Computed values

ScNb2Al4 (I4/mmm) by DFT (PBEsol) -> density 4.583 g/cm^3, avg. NN distance rNN 2.705 Å, unit-cell parameter a 6.736 Å, c-axis lattice parameter 5.409 Å, average Sc-site bond length (20 nearest neighbors) 3.346 Å
LaCu2As2 (P-3m1) by DFT (PBEsol) -> density 7.052 g/cm^3, avg. NN distance rNN 2.545 Å, unit-cell parameter a 4.096 Å, c-axis lattice parameter 6.741 Å, average La-site bond length (6 nearest neighbors) 3.020 Å
Ta-Nb-Ir compound TaNb5Ir2 (P-4m2, tetragonal) by r2SCAN meta-GGA -> density 12.54 g/cm^3, avg. NN distance rNN 2.646 Å, unit-cell parameter a 5.139 Å, c-axis lattice parameter 5.165 Å, average Ta-site bond length (14 nearest neighbors) 2.988 Å
iron platinum boride FePt2B (Pnma, orthorhombic) by DFT (PBEsol) -> density 15.67 g/cm^3, avg. NN distance rNN 2.123 Å, unit-cell parameter a 5.391 Å, b-axis lattice constant 7.375 Å, c-axis lattice parameter 4.870 Å, average Pt-site bond length (2 nearest neighbors) 2.175 Å
lithium zirconium sulfide Li4ZrS4 (I-42m, tetragonal) by r2SCAN meta-GGA -> density 2.083 g/cm^3, avg. NN distance rNN 2.438 Å, unit-cell parameter a 6.015 Å, c-axis lattice parameter 10.89 Å, average Li-site bond length (4 nearest neighbors) 2.546 Å
CsPdO6Br (P312, trigonal) by r2SCAN meta-GGA -> density 4.641 g/cm^3, avg. NN distance rNN 1.967 Å, unit-cell parameter a 5.017 Å, c-axis lattice parameter 6.817 Å, average Br-site bond length (6 nearest neighbors) 1.815 Å
Mg5SeTe4 (I-4, tetragonal) by DFT (PBEsol) -> density 3.712 g/cm^3, avg. NN distance rNN 2.685 Å, unit-cell parameter a 10.02 Å, c-axis lattice parameter 6.337 Å, average Mg-site bond length (4 nearest neighbors) 2.746 Å
Ag by DFT (PBEsol) -> density 10.77 g/cm^3, avg. NN distance rNN 2.866 Å, unit-cell parameter a 4.052 Å, average Ag-site bond length (12 nearest neighbors) 2.866 Å [experiment: density = 10.5 g/cm³ (pure), a = 4.085 Å (fcc)]
Ca2Al3Ga5 (P2) by r2SCAN meta-GGA -> density 4.173 g/cm^3, avg. NN distance rNN 2.684 Å, unit-cell parameter a 6.123 Å, b-axis lattice constant 6.119 Å, c-axis lattice parameter 6.134 Å, conventional-cell β 118.1 °
calcium silver bismuth phosphide Ca3Ag3BiP2 (P-6, hexagonal) by r2SCAN meta-GGA -> density 5.970 g/cm^3, avg. NN distance rNN 2.827 Å, unit-cell parameter a 7.278 Å, c-axis lattice parameter 4.334 Å, average Bi-site bond length (9 nearest neighbors) 3.091 Å
potassium magnesium iodide K2MgI4 (Cmmm, orthorhombic) by DFT (PBEsol) -> density 3.221 g/cm^3, avg. NN distance rNN 3.089 Å, unit-cell parameter a 10.43 Å, b-axis lattice constant 13.67 Å, c-axis lattice parameter 4.414 Å, average K-site bond length (6 nearest neighbors) 3.458 Å
C2Cl3N (P21/c), at 1.5 GPa by r²SCAN+D3(BJ) -> density 2.162 g/cm^3, avg. NN distance rNN 1.513 Å, mean first-shell distance at the Cl site 1.774 Å
Fe-Pt-Pd-Ir compound Fe2PtPd3Ir2 (Pmmm, orthorhombic) by r2SCAN meta-GGA -> density 14.70 g/cm^3, avg. NN distance rNN 2.706 Å, unit-cell parameter a 3.868 Å, b-axis lattice constant 3.892 Å, c-axis lattice parameter 7.581 Å, average Ir-site bond length (12 nearest neighbors) 2.723 Å
Cs3SO4Cl (P-43m, cubic) by HSE06 hybrid DFT -> density 3.419 g/cm^3, avg. NN distance rNN 2.237 Å, unit-cell parameter a 6.362 Å, average Cl-site bond length (6 nearest neighbors) 3.181 Å
LuAlTa2N4O2 (Fmm2, orthorhombic) by r2SCAN meta-GGA -> density 8.797 g/cm^3, avg. NN distance rNN 1.936 Å, unit-cell parameter a 7.574 Å, b-axis lattice constant 7.725 Å, c-axis lattice parameter 8.412 Å, average Al-site bond length (8 nearest neighbors) 2.546 Å
yttrium cobalt silicide YCoSi2 (Cmcm, orthorhombic) by r2SCAN meta-GGA -> density 5.262 g/cm^3, avg. NN distance rNN 2.426 Å, unit-cell parameter a 4.025 Å, b-axis lattice constant 16.18 Å, c-axis lattice parameter 3.953 Å, average Y-site bond length (15 nearest neighbors) 3.078 Å
Sc-Pd-Au compound Sc2Pd3Au4 (C2/m, monoclinic) by r2SCAN meta-GGA -> density 13.09 g/cm^3, avg. NN distance rNN 2.820 Å, unit-cell parameter a 9.269 Å, b-axis lattice constant 4.078 Å, c-axis lattice parameter 8.568 Å, conventional-cell β 110.3 °
In3GaAl2Sb5P (Cm, monoclinic) by r2SCAN meta-GGA -> density 5.038 g/cm^3, avg. NN distance rNN 2.612 Å, unit-cell parameter a 14.65 Å, b-axis lattice constant 4.420 Å, c-axis lattice parameter 12.49 Å, conventional-cell β 115.4 °
C6FI2N3O6 (C2, monoclinic) by rVV10 -> density 2.803 g/cm^3, avg. NN distance rNN 1.392 Å, unit-cell parameter a 10.51 Å, b-axis lattice constant 8.704 Å, c-axis lattice parameter 6.333 Å, conventional-cell β 99.11 °
zinc mercury telluride ZnHgTe2 (P21/m, monoclinic) by rev-vdW-DF2 -> density 6.894 g/cm^3, avg. NN distance rNN 2.666 Å, unit-cell parameter a 6.223 Å, b-axis lattice constant 4.407 Å, c-axis lattice parameter 9.155 Å, conventional-cell β 90.44 °
Ga2AlN2P (Imm2, orthorhombic) by r2SCAN meta-GGA -> density 4.521 g/cm^3, avg. NN distance rNN 2.025 Å, unit-cell parameter a 3.402 Å, b-axis lattice constant 3.423 Å, c-axis lattice parameter 14.22 Å, average P-site bond length (4 nearest neighbors) 2.266 Å
lanthanum tungsten oxide LaWO4 (Cmmm, orthorhombic) by DFT (PBEsol) -> density 7.500 g/cm^3, avg. NN distance rNN 2.025 Å, unit-cell parameter a 7.139 Å, b-axis lattice constant 7.151 Å, c-axis lattice parameter 3.355 Å, average La-site bond length (6 nearest neighbors) 2.379 Å
Au-Pd-Sn-Bi compound Au2Pd2SnBi (Cmcm, orthorhombic) by r2SCAN meta-GGA -> density 12.92 g/cm^3, avg. NN distance rNN 2.788 Å, unit-cell parameter a 6.030 Å, b-axis lattice constant 13.27 Å, c-axis lattice parameter 6.006 Å, average Pd-site bond length (12 nearest neighbors) 2.915 Å
lead copper tungsten oxide Pb2CuWO6 (Fm-3m, cubic) by r2SCAN meta-GGA -> density 9.911 g/cm^3, avg. NN distance rNN 2.118 Å, unit-cell parameter a 7.978 Å, average Cu-site bond length (6 nearest neighbors) 2.064 Å